DFT results

## orthorhombic O4Sn3Zn (Pmm2, No. 25)
LDA results
reciprocal of the direction-averaged inverse hole effective mass: 0.693 mₑ

## monoclinic LuO3Y (C2/m, No. 12)
PBEsol results
reciprocal of the direction-averaged inverse hole effective mass: 0.894 mₑ
shear modulus (VRH average): 50.21 GPa
modulus of elasticity (Hill average): 136.1 GPa
Γ-point frequency of the computational cell's topmost phonon branch: 603.9 1/cm
energy of mixing ΔE_mix (reference states: Y2O3 and Lu2O3, both in space group P-3m1): 1.800 meV/atom
Poisson's ratio ν_H in the Hill approximation: 0.355

## cubic Cl8Li6Mn (Fm-3m, No. 225)
PBE results
remark: doubtful
reciprocal of the direction-averaged inverse hole effective mass: 2.219 mₑ

## monoclinic S3Se5Sn4 (Cm, No. 8), freestanding sheet, layer count 3
r2SCAN+D3(BJ)-ATM results
remark: doubtful
reciprocal of the direction-averaged inverse hole effective mass: 0.428 mₑ

## rhombohedral In2SeTe (R3m, No. 160)
r2SCAN+D3(BJ) results
reciprocal of the direction-averaged inverse hole effective mass: 0.129 mₑ

## WS2 (P63/mmc)
MS2 results
reciprocal of the direction-averaged inverse hole effective mass: 0.631 mₑ
measured: WS2 (single-layer 2H, P63/mmc): hole mass = 0.45 m_e (monolayer, doped, 85 K, ARPES)

## monoclinic Ga4SSeTe2 (Cm, No. 8)
rev-vdW-DF2 results
reciprocal of the direction-averaged inverse hole effective mass: 0.283 mₑ

## cubic CsF6KPd (F-43m, No. 216)
PBEsol results
remark: doubtful
reciprocal of the direction-averaged inverse hole effective mass: 9.290 mₑ